Simulation summary

* tetragonal strontium hafnium niobium oxide (Sr2HfNbO6) (space group P4/mmm): DFT (PBE) density 6.532 g/cm³, mean distance to the nearest neighbour 2.213 Å, lattice constant a 4.096 Å, lattice constant c 8.221 Å, mean distance from the Nb site to its 4 nearest neighbours 2.040 Å
* InMg$_{10}$Pb (space group No. 189): DFT (PBEsol) density 3.417 g/cm³, mean distance to the nearest neighbour 3.144 Å, lattice constant a 5.557 Å, lattice constant c 10.27 Å, mean distance from the In site to its 12 nearest neighbours 3.175 Å
* Ba$_{2}$O$_{6}$RuTi (space group No. 225): r2SCAN meta-GGA density 6.758 g/cm³, mean distance to the nearest neighbour 2.155 Å, lattice constant a 7.993 Å, mean distance from the Ba site to its 12 nearest neighbours 2.826 Å
* VGa3 (space group Pm-3n), at 20 GPa: DFT (PBEsol) (remark: not the ground state) density 8.051 g/cm³
* HfSe$_{8}$TiZr$_{2}$ (space group No. 121): DFT (PBE) density 6.019 g/cm³, mean distance to the nearest neighbour 2.585 Å, lattice constant a 6.523 Å, lattice constant c 13.49 Å, mean distance from the Se site to its first shell of neighbours 2.644 Å
* rock-salt silver chloride, uniaxial strain ε = +1.6% along [001]: DFT (PBE) density 5.385 g/cm³, mean distance to the nearest neighbour 2.786 Å, shortest distance from Ag to its first shell of neighbours 2.786 Å, longest distance from Ag to its first shell of neighbours 2.848 Å, mean transverse strain -0.614 % [measured: unstrained AgCl (cerargyrite, Fm-3m): density = 5.56 g/cm³ (given as specific gravity)]
* rhombohedral barium titanate (space group No. 160): DFT (PBEsol) density 6.051 g/cm³, mean distance to the nearest neighbour 2.058 Å, lattice constant a 5.649 Å, lattice constant c 6.946 Å, shortest distance from Ti to another atom 1.881 Å [measured: a = 5.656, c = 6.953 Å (diffraction); BaTiO3 (phase II): density = 6.02 g/cm³ (calculated density, as from X-ray cell)]
* Nb$_{2}$W (space group No. 69): DFT (PBEsol) density 12.21 g/cm³, mean distance to the nearest neighbour 2.757 Å, lattice constant a 3.204 Å, lattice constant b 4.571 Å, lattice constant c 13.73 Å, mean distance from the Nb site to its 8 nearest neighbours 2.802 Å
* L12 In$_{3}$Y: DFT-LDA density 7.811 g/cm³, mean distance to the nearest neighbour 3.194 Å, lattice constant a 4.517 Å, mean distance from the In site to its 12 nearest neighbours 3.194 Å [measured: a = 4.6 Å (diffraction)]
* As$_{2}$Ga$_{4}$NP (space group No. 42): DFT (PBEsol) density 5.269 g/cm³, mean distance to the nearest neighbour 2.157 Å
* CdO$_{2}$Sn (space group No. 99): PBE+D3(BJ) density 6.543 g/cm³, mean distance to the nearest neighbour 2.214 Å, lattice constant a 3.951 Å, mean distance from the Cd site to its 4 nearest neighbours 2.239 Å
* Fe$_{3}$Pd (space group No. 12): DFT (PBE) (remark: not the ground state) density 9.110 g/cm³, mean distance to the nearest neighbour 2.466 Å, lattice constant a 4.652 Å, lattice constant b 2.570 Å, lattice constant c 8.431 Å, β of the conventional cell 97.76 °
* La3YO6 (space group P3m1): DFT-LDA density 6.703 g/cm³, mean distance to the nearest neighbour 2.342 Å, lattice constant a 3.823 Å, lattice constant c 11.77 Å, mean distance from the Y site to its 4 nearest neighbours 2.239 Å
* zirconium diselenide (space group No. 29): r²SCAN+D3(BJ) density 6.008 g/cm³, mean distance to the nearest neighbour 2.646 Å, lattice constant a 6.704 Å, lattice constant b 6.380 Å, lattice constant c 6.440 Å, shortest distance from Zr to another atom 2.597 Å [measured: ZrSe2 (P-3m1): density = 5.47 g/cm³]
* Ag$_{4}$CaCdLa$_{2}$ (space group No. 123): DFT (PBE) density 7.061 g/cm³, mean distance to the nearest neighbour 3.191 Å, lattice constant a 5.202 Å, lattice constant c 7.490 Å, mean distance from the Ca site to its 8 nearest neighbours 3.233 Å
* MnB2 (space group P6/mmm): DFT (PBE) (remark: not the ground state) density 5.617 g/cm³, mean distance to the nearest neighbour 1.903 Å, lattice constant a 2.984 Å, lattice constant c 2.934 Å, mean distance from the Mn site to its 12 nearest neighbours 2.263 Å [measured: density = 5.37 g/cm³ (X-ray density), a = 3.008 Å (C32)]
* CaCd$_{2}$O$_{4}$Pb (space group No. 123): DFT (PBE) density 7.012 g/cm³, mean distance to the nearest neighbour 2.323 Å, lattice constant a 4.363 Å, lattice constant c 6.669 Å, mean distance from the Pb site to its 8 nearest neighbours 2.811 Å
* cubic perovskite SrNbO3 (space group Pm-3m), -0.75% biaxial strain in the (110) plane: DFT (PBE) density 5.712 g/cm³, mean distance to the nearest neighbour 2.188 Å, shortest distance from Sr to its first shell of neighbours 2.850 Å, longest distance from Sr to its first shell of neighbours 2.891 Å, strain normal to the (110) plane 0.675 %
* AlGa$_{2}$O$_{6}$Sc (space group No. 146): DFT (PBE) density 5.030 g/cm³, mean distance to the nearest neighbour 1.937 Å, lattice constant a 5.066 Å, lattice constant c 13.70 Å, mean distance from the Ga site to its 6 nearest neighbours 2.035 Å
* InBN2 (space group P3m1): DFT (PBEsol) density 6.143 g/cm³, mean distance to the nearest neighbour 1.702 Å, lattice constant a 3.040 Å, lattice constant c 5.189 Å, mean distance from the In site to its 4 nearest neighbours 2.077 Å
* NbTi$_{7}$ (space group No. 229): DFT (PBE) density 5.165 g/cm³, mean distance to the nearest neighbour 2.817 Å, lattice constant a 6.505 Å, mean distance from the Ti site to its 8 nearest neighbours 2.817 Å
* sodium oxide (space group No. 224): DFT (PBEsol) density 1.636 g/cm³, mean distance to the nearest neighbour 2.170 Å, lattice constant a 5.011 Å, mean distance from the Na site to its 2 nearest neighbours 2.170 Å [measured: Na2O (Fm-3m): density = 2.36 g/cm³]
* AgAuSn$_{2}$ (space group No. 44): DFT-LDA density 10.37 g/cm³, mean distance to the nearest neighbour 2.760 Å, lattice constant a 4.267 Å, lattice constant b 10.96 Å, lattice constant c 7.428 Å, mean distance from the Ag site to its 8 nearest neighbours 2.803 Å
* FeNbO$_{6}$Pb$_{2}$ (space group No. 123): DFT (PBEsol) density 8.852 g/cm³, mean distance to the nearest neighbour 2.105 Å, lattice constant a 3.953 Å, lattice constant c 7.912 Å, mean distance from the Pb site to its 12 nearest neighbours 2.804 Å [measured: PbNb0.5Fe0.5O3 (alloy, rhombohedral perovskite, R3m): density = 8.47 g/cm³ (ceramic, 298 K, X-ray density, X-ray diffraction)]
* Mo$_{5}$N$_{8}$W$_{3}$ (space group No. 12): r2SCAN meta-GGA (remark: doubtful: the cells may differ in a second way, such as a distortion that only some of them made, so their differences needn't come from the stated change) density 11.81 g/cm³, mean distance to the nearest neighbour 2.169 Å, lattice constant a 9.860 Å, lattice constant b 5.690 Å, lattice constant c 5.729 Å
* Tl2LiBiCl6 (space group P4/mmm): DFT (PBEsol) density 4.824 g/cm³, mean distance to the nearest neighbour 2.723 Å, lattice constant a 5.254 Å, lattice constant c 10.44 Å, mean distance from the Tl site to its 17 nearest neighbours 3.843 Å
* MoNTi (space group No. 119): DFT (PBEsol) density 7.463 g/cm³, mean distance to the nearest neighbour 2.062 Å
* Ga$_{3}$Sn$_{5}$ (space group No. 166): DFT (PBEsol) density 7.025 g/cm³, mean distance to the nearest neighbour 3.216 Å, lattice constant a 6.468 Å, lattice constant c 15.71 Å, mean distance from the Sn site to its 12 nearest neighbours 3.225 Å
* CuHg$_{2}$P (space group No. 63): DFT (PBEsol) density 10.89 g/cm³, mean distance to the nearest neighbour 2.487 Å, lattice constant a 9.022 Å, lattice constant b 5.491 Å, lattice constant c 6.102 Å, mean distance from the Hg site to its 13 nearest neighbours 3.153 Å
* Bi2InN3 (space group P-3m1): DFT (PBE) density 10.10 g/cm³, mean distance to the nearest neighbour 2.489 Å, lattice constant a 3.539 Å, lattice constant c 17.43 Å, mean distance from the Bi site to its 6 nearest neighbours 2.554 Å
* RhRu$_{2}$ (space group No. 164): DFT (PBE) density 12.13 g/cm³, mean distance to the nearest neighbour 2.657 Å, lattice constant a 2.699 Å, lattice constant c 6.622 Å, mean distance from the Ru site to its 12 nearest neighbours 2.692 Å
* Ca$_{2}$CdS$_{4}$Sn (space group No. 123): DFT (PBE) density 3.940 g/cm³, mean distance to the nearest neighbour 2.845 Å, lattice constant a 5.690 Å, lattice constant c 5.721 Å, mean distance from the Sn site to its 6 nearest neighbours 2.850 Å